Computed values

Crystal  Space group  Case  Functional  Mean atomic volume [Å³ per atom]  lab value
CsRbCu2Hf2N4  I-42m  +0.5% biaxial strain in the (001) plane  PET-OMAD-S (machine-learned potential)  18.6  -
fcc elemental silver  -  -  PBE+D3(BJ)  16.9  volume 16.87 Å³/atom (diffraction)
Li2NaF3  P2/m  -  SevenNet-l3i5 (machine-learned potential)  10.1  -
AlRu8Ti3  R3m  -  r2SCAN  15.0  -
SnGe  I-4m2  -  PBEsol+SOC  22.6  -
gallium(III) arsenide  P6_3/mmc  at p = 4 GPa  SevenNet-l3i5 (machine-learned potential)  18.8  GaAs (F-43m) at ambient pressure: volume 22.59 Å³/atom (diffraction)
griceite (lithium fluoride)  -  at p = 5 GPa  MACE-MPA-0 (machine-learned potential)  8.1  LiF (Fm-3m) at ambient pressure: volume 8.17 Å³/atom (diffraction)
IrPt7Si8  Pm  +1.5% biaxial strain in the (100) plane  MACE-MPA-0 (machine-learned potential)  15.4  -